Calculated properties

At the DFT-r2SCAN level, trigonal Al2 Ge2 Mg1 [P-3m1] shows a density of 3.78 g/cm³, an energy above competing phases of -25 meV/atom, a cohesive energy of 3.46 eV/atom and a states at Fermi level of 0.09 per eV per atom. According to DFT-HSE06, rhombohedral K1 Sc1 Se2 [R-3m] has a calculated least direct gap of 3.11 eV, a calculated band gap with spin-orbit coupling of 2.18 eV, a density of 3.84 g/cm³ and an energy above competing phases of -120 meV/atom. According to DFT-r2SCAN, a V_Fe (q = 0) center in tetragonal Fe1 In1 Pd6 [P4/mmm] (Fe-rich limit) has a formation energy of 2.02 eV. According to r2SCAN+rVV10, the (001) surface of MgMnTe2 [P-4m2] has a surface energy of 0.56 J/m2. According to DFT-HSE06, trigonal Ge1 I1 K1 O6 [P312] has a calculated least direct gap of 4.84 eV. According to DFT-r2SCAN, orthorhombic Mn1 Rb2 Te2 [Ibam] has a formation energy of -1.10 eV/atom. At the DFT-r2SCAN level, triclinic Ag2 Au2 Pd1 [P-1] shows a bulk modulus of 136 GPa. When F6 Fe1 Sn1 (R-3) is measured, the volume is 14.09 Å³/atom (diffraction). According to r2SCAN+U, triclinic F6 Fe1 Sn1 [P-1] has a volume of 13.7 Å³/atom. At the DFT-r2SCAN level, orthorhombic Ba3 O4 Zn1 [Pnma] shows a volume of 19.7 Å³/atom. According to DFT-HSE06, monoclinic Bi2 Mo1 O10 Te2 [C2/c] has a calculated band gap of 3.41 eV. At the r2SCAN+U level, LiMnFeO4 [Imma] shows a bulk modulus of 133 GPa. According to r2SCANh, monoclinic Cu2 K2 S4 Zr1 [C2/m] has a volume of 20.7 Å³/atom. At the r2SCAN+rVV10 level, a V_Se (q = 0) center in tetragonal cadmium indium selenide [I-42m] shows a change of the net moment by a vacancy of 0.00 μB. According to DFT-r2SCAN, RbBaTaS4 [Pnma] (gap: HSE06, wavelength: 589, thickness: 500) has a calculated Kane energy of the transition across the least direct gap of 0.63 eV. At the DFT-r2SCAN level, triclinic As1 Pd72 Si23 [P1] shows a formation energy of -0.60 eV/atom. According to DFT-r2SCAN, triclinic Li1 Ni1 O6 Pb2 [P1] has a volume of 11.6 Å³/atom. At the r2SCAN+rVV10 level, triclinic In17 Ru1 Se27 [P1] shows a density of 5.92 g/cm³, an energy above competing phases of 30 meV/atom and a cohesive energy of 3.40 eV/atom. According to DFT-r2SCAN, Mn3Co8Si5 [Pm-3m] has a density of 7.46 g/cm³, an energy above competing phases of 5 meV/atom, a cohesive energy of 4.91 eV/atom and a states at Fermi level of 0.19 per eV per atom. In the lab, Nb (bcc, Im-3m) shows a work function of 4.36 eV (single crystal, (111) face). At the DFT-r2SCAN level, the A15 niobium (111) surface shows a work function of 3.79 eV. According to DFT-r2SCAN, the tetragonal Ag2 Cu1 Mg1 (112) surface [I4/mmm] has a surface energy of 1.02 J/m2. According to the study of a molecule's splitting in DFT (r2SCAN, on a path from the gas that only a learned potential relaxed), the trigonal dititanium carbide (0001) surface [R-3m] (remark: on (0001)) has a barrier to splitting gaseous H2O in r2SCAN of 0.00 eV. According to DFT-r2SCAN, monoclinic boron carbide [Cm] has an electron mass in the lightest direction of 0.45 mₑ, an electron mass in the heaviest direction of 1.28 mₑ, an electrons' distance to the next band at their edge of 0.98 eV, an electrons' least distance to the next band, among the states near their edge of 0.38 eV, a distance from the electrons' edge to the other spin's of 0.00 eV and a hole mass in the lightest direction of 0.37 mₑ. According to r2SCAN+rVV10, a V_S (q = 0) center in monoclinic Cu2 S1 Si1 Te3 Zn1 [Cm] has a change of the net moment by a vacancy of 0.00 μB. At the DFT-r2SCAN level, the tetragonal Ge1 Te1 Th1 (001) surface [I4/mmm] (remark: on (001), N next to Th, H to Te) shows a barrier to splitting adsorbed NH3 in r2SCAN of 2.34 eV, a barrier to splitting gaseous NH3 in r2SCAN of 1.55 eV, an energy of NH3's fragments side by side in r2SCAN of 1.33 eV and a transition-state energy for splitting NH3 in r2SCAN of 1.547 eV.